Calculated properties

r2SCAN+U run on F2 Ni1 [R-3m] finished: heat of formation = -2.21 eV/atom [expt.: F2 Ni1 (P42/mnm): formation enthalpy = -157.5 kcal/mol, or -2.277 eV/atom (298 K)]
DFT-PBEsol run on Li2 O4 S1 [Fddd] finished: atomic volume = 10.1 Å3/atom [expt.: Li2 O4 S1 (P21/c): volume = 11.70 Å³/atom (diffraction)]
DFT (LDA) run on Bi1 Sn2 Te2 [R3m], compare: mixture finished: V0 (LDA) = 29.93 Å3/atom, E_form calculated within the LDA = -0.094 eV/atom
DFT-r2SCAN run on Ge1 O4 Tl4 [I-4] finished: DOS effective mass of electrons mde = 2.78 m_e, electron effective mass in the lightest direction = 0.38 m_e, largest principal value of the conduction-band effective mass tensor = 1.79 m_e, energy of the next band above the CBM at the same k-point, relative to the CBM = 0.77 eV, hole DOS mass = 2.45 m_e, mh* along the lightest direction = 1.56 m_e
r2SCAN+rVV10 run on La4H11 [I4/mmm] finished: density = 5.43 g/cm3, signed distance to the hull of all other phases (positive above) = 4 meV/atom, cohesive energy per atom = 3.56 eV/atom, DOS(EF) = 0.23 per eV per atom
r2SCAN+rVV10 run on O4 Pb2 Se1 [C2/m] finished: highest Γ-point phonon frequency without LO–TO splitting = 816 cm⁻¹, Raman shift of the strongest line from 120 to 400 cm⁻¹ = 150 cm⁻¹, Raman efficiency of the most intense line between 120 and 400 cm⁻¹ = 282.6 10⁻⁹ per cm and steradian, total Raman scattering efficiency in the 120–400 cm⁻¹ range (excluding LO modes) = 630.5 10⁻⁹ per cm and steradian, Raman area ratio A_peak/A_total (strongest peak within 120–400 cm⁻¹ over full spectrum) = 16 %
DFT-r2SCAN run on B2 Ba1 O8 Si2 [P-3] finished: ε_inf = 2.65, frequency of the lowest-lying optical mode = 70 cm⁻¹, maximum phonon frequency ω_max at Γ (with NAC) = 1430 cm⁻¹, reciprocal effective permittivity for polarons (1/ε∞ − 1/ε0) = 0.252
r2SCAN+rVV10 run on rock-salt YTe [Fm-3m] finished: net spin moment = 0.00 μB/atom
r2SCAN, from the optical spectrum run on MgCuAl [Imma] finished: Drude plasma energy ħω_p = 5.52 eV
DFT-r2SCAN run on Bi1 Sr1 Tl2 [P4/mmm] finished: density = 9.13 g/cm3, signed distance to the hull of all other phases (positive above) = 22 meV/atom, cohesive energy per atom = 2.55 eV/atom, DOS(EF) = 0.31 per eV per atom
DFT-r2SCAN run on Hg1 Zr1 [P4/mmm] finished: heat of formation = -0.25 eV/atom
DFT-r2SCAN run on CsHIF7 [P-1] finished: net spin moment = 0.00 μB/atom
DFT-HSE06 run on Ba2 Cl1 K1 S4 Sn1 [I4/mcm] finished: computed bandgap = 3.48 eV [expt.: Ba2 Cl1 K1 S4 Sn1 (phase not stated): band gap = 2.3 eV]
DFT-r2SCAN run on Ni2GaSi3 [P-4m2] finished: atomic volume = 13.3 Å3/atom
DFT-r2SCAN run on C15 NaPt₂ finished: lowest principal value of ρe-ph at 300 K from the r2SCAN functional = 11.13 μΩ-cm
DFT-r2SCAN run on Ag1 La1 O3 [Pnma] finished: density = 6.87 g/cm3, signed distance to the hull of all other phases (positive above) = 58 meV/atom, cohesive energy per atom = 5.00 eV/atom
r2SCAN+rVV10 run on Na1 Pt1 [P6₃/mmc] finished: atomic volume = 23.5 Å3/atom
a learned potential, harmonic, on a structure that the potential relaxed and DFT didn't run on Cs1 Cu1 K1 Na1 Si4 [Ama2] finished: lowest zone-center optical phonon frequency (MLIP, imaginary shown as negative) = 41 cm⁻¹, highest zone-centre mode wavenumber from an ML force field neglecting LO/TO splitting = 484 cm⁻¹, lowest phonon frequency at cell-doubling wavevectors from a machine-learning potential (negative if imaginary) = 22 cm⁻¹, frequency of the most unstable phonon mode with a machine-learned interatomic potential (negative, or 0 if all modes are stable) = 0 cm⁻¹, highest phonon frequency from a machine-learned interatomic potential = 486 cm⁻¹, average phonon frequency from a machine-learning interatomic potential = 179 cm⁻¹
DFT-HSE06 run on B1 K1 N2 Na2 [I4/mmm] finished: computed bandgap = 3.16 eV
r2SCAN+rVV10 run on ordered La₃In₀.₅Al₀.₅ [P4/mmm] finished: heat of formation = -0.31 eV/atom
r2SCAN+rVV10 run on Pd2 Te2 Ti1 [I-42d] finished: net spin moment = 0.00 μB/atom
r2SCAN, of the electrons alone, at long wavelengths run on Cl4 Cs2 Se1 Zr1 [Cmcm] finished: optical index n = 1.813, Δn = 0.441
r2SCAN, harmonic run on As1 Ca3 Li1 O6 [R-3c], element: Ca finished: min ω_opt(Γ) (r2SCAN, < 0 if imaginary) = 165 cm⁻¹, max. phonon frequency at q = 0 (r2SCAN, without NAC) = 703 cm⁻¹, lowest r2SCAN phonon frequency at zone-boundary points q = G/2 (negative if imaginary) = 105 cm⁻¹, phonon ω_min (r2SCAN, negative if imaginary, else 0) = 0 cm⁻¹, maximum phonon frequency (r2SCAN) = 711 cm⁻¹, average phonon frequency (r2SCAN) = 355 cm⁻¹
r2SCAN+rVV10 run on O4 Tl2 U1 [P-3m1] finished: heat of formation = -2.26 eV/atom